Computed values

crystal & symmetry & system & functional & computed energy band gap [eV] & lab value \\
\hline
orthorhombic CaYPt$_2$ & No. 38 & - & r2SCAN & 0.00 & - \\
CsRb2Au3As2 & R-3m & - & DD-RSH-CAM & 2.10 & - \\
HfNb2WN4 & P-6m2 & (11-20) surface, 5.9 Å film & r2SCAN+SOC & 0.00 & - \\
AgCuNiSn & R-3m & (10-10) surface, 6.3 Å film & HISS & 0.00 & - \\
tetragonal Zn$_2$In$_3$ & No. 127 & (100)-oriented surface, 14.4 Å film & vdW-DF3-opt2 & 0.00 & - \\
monoclinic WGeAs & No. 12 & (010)-oriented surface, 4.9 Å film & HISS & 0.00 & - \\
4H-plumbous iodide & - & two-dimensional crystal, 2 layers & HSE06@PBE & 3.11 & PbI2 (P63mc): optical gap = 2.58 eV (nanostructure, 3 layers, 3 nm, 4 K, exciton photoluminescence peak wavelength) \\
Y4ZnAl3 & P4/mmm & (110) surface, 10.0 Å film & r2SCAN+SOC & 0.00 & - \\
Ag3AsSe4 & Pmn21 & - & HSE06 & 0.76 & - \\
zirconium(IV) oxide & - & thin film exposing the (001) face, about 8 Å thick & PBE0@PBE & 6.55 & - \\
rhombohedral VSn$_2$S$_6$ & No. 148 & - & HSE06+D3(BJ) & 0.00 & - \\
tetragonal NdSbTe & No. 129 & (001)-oriented surface, 9.2 Å film & r2SCAN+SOC & 0.00 & - \\
tetragonal ScTiTaO$_6$ & No. 102 & (100)-oriented surface, 7.1 Å film & GAM & 2.61 & - \\
monoclinic Ca$_2$Fe$_2$Ge$_2$N & No. 12 & - & BEEF-vdW & 0.00 & - \\
trigonal Zn$_2$SeTe & No. 156 & - & B1WC & 1.40 & ZnSe0.5Te0.5 (alloy, F-43m): band gap = 2.12 eV \\
Sr2Pd2Bi3 & - & (100) film, about 11 Å thick (on the ordered crystal's own axes) & HSE06 & 0.00 & - \\